Simulation summary

formula  space group  case  theory  remark  valence band maximum below the vacuum level [eV]  observed
monoclinic InSe  C2/m  sheet, 1 layer  rev-vdW-DF2  -  5.61  -
rock-salt SnSe  -  (110) slab, slab thickness = 12.6 Å  r²SCAN  -  4.53  SnSe (orthorhombic (GeS-type, Pnma)): ionisation energy = 4.92 eV ((100) face, XPS secondary cut-off)
CsBiF₆  R3̄, No. 148  (112̄0) slab, slab thickness = 12.0 Å  HSE06@PBE  -  11.45  -
Hf₂Sn₂TeS₃Se₄  -  isolated sheet  RPBE  doubtful  5.89  -
MgZn₄Te₅  R3m, No. 160  (112̄0) slab, slab thickness = 6.6 Å  PBE  -  5.33  -
Na₃Li₃Cl₄I₂  P2/m, No. 10  (110) slab, slab thickness = 10.4 Å  HSE06@PBE  -  6.45  -
LiNbO3-type ZnSnO₃  -  (112̄0) slab, slab thickness = 5.4 Å  LDA  -  6.86  -
BaSrF₄  P4/nmm, No. 129  (100) slab, slab thickness = 6.3 Å  HSE06@PBE  -  7.92  -
TiSiO4  Cmmm  (010) surface, 15.6 Å film  PBE  -  7.46  -
chalcopyrite AgAlS₂  I4̄2d, No. 122  (110) slab, slab thickness = 4.0 Å  PW91  -  6.46  -
BiSbTe₃  P2/m, No. 10  isolated sheet, 1 monolayer  HSE06  -  5.37  -
BeZn₃S₃Se  P3m1, No. 156  (112̄0) slab, slab thickness = 5.6 Å  HSE03  -  6.58  -
HfZrO₄  Pc, No. 7  (010) slab, slab thickness = 5.3 Å  PBE  -  7.22  -
Ga₆TeSe₂S₃  -  isolated sheet  LDA  doubtful  5.95  -
orthorhombic MgSiN₂  Pna2₁, No. 33  (010) slab, slab thickness = 9.7 Å  PBEsol  doubtful: the k-points may have missed a band edge, or a crossing of bands  5.54  -
SiGe  Ama2, No. 40  (010) slab, hydrogen-terminated film, 16.6 Å thick  PBE0@PBE  -  5.27  -
PbSnSSe  R3m, No. 160  (112̄0) slab, slab thickness = 6.3 Å  PBEsol  -  4.28  -
SiO2  I-4  (110) surface, 18.8 Å film  PBE  -  8.11  SiO2 (amorphous): ionisation energy = 9.4 eV
MgRuN₂  R3m, No. 160  (112̄0) slab, slab thickness = 8.2 Å  PBE  -  3.78  -
alpha-Sn  Fd3̄m, No. 227  (110) slab, hydrogen-terminated film, 9.3 Å thick  PBEsol  -  4.51  -
half-Heusler YPtBi  -  (110) slab, slab thickness = 11.9 Å  HSE06  doubtful: the step to a band edge, which was taken from another method's bands, may not hold here  3.82  -
Pb₄SnSe₃Te₂  R3m, No. 160  (112̄0) slab, slab thickness = 6.7 Å  PBE  -  4.57  -
BaAgO₂  Cmcm, No. 63  (001) slab, slab thickness = 8.7 Å  PBE  -  4.22  -
LaYO₃  P2₁/m, No. 11  (010) slab, slab thickness = 5.6 Å  HSE06@PBE  -  4.93  -